Compound	Space group	Case	Functional	Result	lab value
LuGa2	Imma	-	r2SCAN meta-GGA	heat of formation -0.63 eV atom⁻¹	-
Na7LiGe2O8	P1	-	r2SCAN meta-GGA	mass density 3.14 g/cm3; energy relative to competing phases 21 meV/atom; cohesion energy 4.09 eV atom⁻¹	-
lithium zirconium chloride (Li2ZrCl6)	R-3	-	r²SCAN+rVV10	mass density 2.63 g/cm3; energy relative to competing phases -23 meV/atom; cohesion energy 4.07 eV atom⁻¹	Li2ZrCl6 (phase not stated): density = 2.5 g/cm³ (298 K)
Cr3 N1 Si1	Cmcm	-	r2SCAN meta-GGA	largest local moment 2.07 μ_B; saturation magnetic polarisation Js 0.00 T; abs((N_↑ − N_↓)/(N_↑ + N_↓)) at EF 0.0 %	-
actinium copper sulfide (AcCuS2)	Cmc21	-	r2SCAN meta-GGA	average volume per atom 22.2 Å^3/atom	-
LiLuBr2Cl2	P2/c	gap: HSE06, wavelength: 589, thickness: 500	r²SCAN+rVV10 with independent particles and HSE06's gap	independent-particle electronic dielectric constant 3.37	-
rubidium osmium oxide (RbOs2O6)	Fd-3m	-	r2SCAN meta-GGA	average volume per atom 14.4 Å^3/atom	volume = 14.37 Å³/atom (300 K, diffraction)
yttrium manganese chromium oxide (Y2MnCrO7)	Imma	-	HSE06 hybrid DFT	theoretical band gap Eg 2.29 eV	-
magnesium zinc fluoride (Mg2ZnF6)	P42/mnm	-	r2SCAN meta-GGA	average volume per atom 11.1 Å^3/atom	-
scandium vanadium fluoride (Sc2V3F15)	Pmm2	-	r²SCAN+U	theoretical minimum direct band gap 1.71 eV	-
rubidium silver hafnium fluoride (RbAgHfF6)	Cmcm	-	HSE06 hybrid DFT	theoretical band gap Eg 5.07 eV	-
WMo2Rh6Zn intermetallic	Amm2	-	r2SCAN meta-GGA	net spin moment 0.00 Bohr magnetons per atom	-
Hf1 O5 Te1 Zr2	Pmmn	-	r²SCAN+rVV10	average volume per atom 13.8 Å^3/atom	-
manganese cobalt germanide (Mn5Co8Ge3)	I4/mmm	-	r2SCAN meta-GGA	mass density 8.71 g/cm3; cohesion energy 4.34 eV atom⁻¹; D(EF) 0.35 per eV per atom	-
VNi6Be intermetallic	P4/mmm	-	r2SCAN meta-GGA	largest local moment 0.35 μ_B; saturation magnetic polarisation Js 0.09 T; abs((N_↑ − N_↓)/(N_↑ + N_↓)) at EF 75 %	-
thallium oxide (Tl2O3)	Fddd	-	r2SCAN meta-GGA	net spin moment 0.00 Bohr magnetons per atom	-